Simulation summary

With TASK, we obtain for the (101) surface of Ra2TeH2 in I4/mmm (4.2 Å film) an ionization energy of 2.98 eV. Calculations on RuRh8 in I4/mmm with MACE-MPA-0 (machine-learned potential) yield a heat of formation of 0.00 eV atom⁻¹. With SG4, we obtain for the (0 0 1) surface of SrBiAs in Cmcm (4.3 Å film) (remark: doubtful: it includes the strain energy of another functional's geometry) an E_surf of 0.52 J m-2. With HISS, we obtain for the (0 0 1) surface of GaAl4N5 in Immm (21.7 Å film) an ionization energy of 5.61 eV. Calculations on a neutral Os monovacancy (V_{Os}) in OsGa2 in Fddd (36-atom cell) with DD-RSH-CAM yield a calculated energy of the lowest unoccupied state relative to the highest occupied state of 0.108 eV. Calculations on the (11-20) surface of NaZrS2 in R-3m (5.4 Å film) with DFT-r2SCAN yield an E_surf of 0.79 J m-2. Calculations on a neutral Pt monovacancy (V_{Pt}) in Pt3Pd3Ge2Si in P3 (27-atom cell) with optB88-vdW yield a density of electronic states g(E) within roughly 0.4 eV on either side of the Fermi level of 0.241 states/eV per atom. With HSEsol, we obtain for an Y-on-Ti substitution (Y_{Ti}) in 1T-TiSe2 (1 in 9) a density of electronic states g(E) within roughly 0.4 eV on either side of the Fermi level of 0.143 states/eV per atom. Calculations on a neutral Te monovacancy (V_{Te}) in Cu3SiTe4 in I-42m (32-atom cell) with DFT-PBEsol yield a density of electronic states g(E) within roughly 0.4 eV on either side of the Fermi level of 0.401 states/eV per atom. With DFT (LDA), we obtain for a Bi-on-Te substitution (Bi_{Te}) (site 1 of 3) in In4SSe2Te3 in Cm (1 in 9) (remark: doubtful: it includes the strain energy of another functional's geometry) a substitution energy of 0.80 eV. Calculations on RbMgCrF6 in P312 with PBEsol+DMFT yield a calculated energy gap of 5.12 eV. With r²SCAN+SOC, we obtain for the (100) surface of Ta7Nb in I4/mmm (9.3 Å film) (remark: doubtful: it includes the strain energy of another functional's geometry) an E_surf of 2.53 J m-2. Calculations on a Sc-on-Ca substitution (Sc_{Ca}) in CaMg2La in Fm-3m (1 in 8) with DFT-PBEsol yield a substitution energy of 0.29 eV. Calculations on a Pd-on-Ni substitution (Pd_{Ni}) in ZrNi2Si2 in I4/mmm (1 in 10) with r²SCAN+rVV10 yield a substitution energy of 0.27 eV. With DFT-PBEsol, we obtain for B substituting for C in Hf2ZnC in P63/mmc (1 in 8) a density of electronic states g(E) within roughly 0.4 eV on either side of the Fermi level of 0.628 states/eV per atom. Calculations on a neutral Bi monovacancy (v_{Bi}) in α-PbBiVO5 (32-atom cell) with DFT-PBEsol yield a total magnetization of the cell of 1 μB and a largest local magnetic moment (spin contribution) of 0.203 μB. With rVV10, we obtain for an As-on-Se substitution (As_{Se}) (next to 3 Pt) in Sn4PtS8Se2 in P3m1 (1 in 6) a substitution energy of 0.52 eV. Calculations on a neutral Si antisite on the Mn site (Si_{Mn}) (site 2 of 2) in Na2MnSiSe4 in P-4 (32-atom cell) with PBEsol+SOC yield a total magnetization of the cell of 4.999 μB, a largest local magnetic moment (spin contribution) of 4.198 μB and a largest orbital moment magnitude on any atom of 0.017 μB. Calculations on a neutral Ag monovacancy (V_{Ag}) in Sc4RuAg in P4/mmm (24-atom cell, from the pure elements) with DFT-PBEsol yield a formation energy of 1.47 eV. Calculations on a neutral Al-on-Au antisite in Zr3Au2Al in I41/amd (48-atom cell, from the pure elements) with DFT-PBEsol yield a formation energy of 0.04 eV. Calculations on a two-dimensional crystal of Ga2TeSe in Pnma (2 layers) with DFT (LDA) yield an E_vac − E_CBM of 4.15 eV. With r²SCAN+SOC, we obtain for the (1 0 1) surface of Ba4SrZn5 in P4/mmm (11.6 Å film) (remark: doubtful: it includes the strain energy of another functional's geometry) an E_surf of 0.64 J m-2. With HSE06+D3, we obtain for a two-dimensional crystal of In4Ga2Te3Se3 in Cm (1 layer) a mean nearest-neighbor separation of 2.633 Å, a thickness t measured between outermost atomic centres of 5.382 Å, a unit-cell parameter a of 4.086 Å and a cell parameter along the b axis of 21.29 Å. Calculations on SrTiN2 in P4/nmm with vdW-DF3-opt2 yield a calculated energy gap of 0.86 eV. In the lab, it shows a band gap of 1.63 eV (polycrystal, optical absorption edge). Calculations on a Li-on-Ag substitution (Li_{Ag}) in Zr2AgSe4 in I4_1/amd (1 in 4) with MS-PBEl yield a density of electronic states g(E) within roughly 0.4 eV on either side of the Fermi level of 0.436 states/eV per atom. Calculations on a neutral Pd monovacancy (V_{Pd}) (next to 4 Pd, 1 Ti and 9 Zn) in TiPd2Zn3 in P4mm (24-atom cell) with DFT-PBEsol yield a density of electronic states g(E) within roughly 0.4 eV on either side of the Fermi level of 0.588 states/eV per atom, a spin polarization ratio near the Fermi energy of 3.94 %, a total magnetization of the cell of 1.889 μB and a largest local magnetic moment (spin contribution) of 0.593 μB. Calculations on K2TeBr4 in I4/mmm with DFT-PBEsol yield a direction-averaged optical dielectric constant of 3.697 and a n_avg (long-wavelength limit, mean over directions) of 1.923. Calculations on a neutral Ba monovacancy (V_{Ba}) (next to 3 Ge and 1 Si) in Ba4SiGe in R-3m (24-atom cell, from the pure elements) with DFT-PBEsol yield a formation energy of 1.95 eV. With DFT-PBEsol, we obtain for a neutral Ge antisite on the Sn site (Ge_{Sn}) in SnGe6 in R-3m (42-atom cell) a density of electronic states g(E) within roughly 0.4 eV on either side of the Fermi level of 0.067 states/eV per atom. Calculations on a Si-on-Al substitution (Si_{Al}) (site 1 of 2) in montebrasite (LiHAlPO5) (1 in 4) with DFT (LDA) yield a total magnetization of the cell of 0.917 μB and a largest local magnetic moment (spin contribution) of 0.326 μB. With DFT-HSE06, we obtain for the (1 1 0) surface of InGa2Sb3 in Cmc2_1 (8.6 Å film) an ionization energy of 5.06 eV. With DFT-HSE06, we obtain for the (0 0 1) surface of Ba2Ag2S2Se in C2/m (17.8 Å film) a mean nearest-neighbor separation of 2.731 Å, a slab thickness d between the centres of the outermost atoms of 15.56 Å and a smallest interatomic separation of 2.529 Å.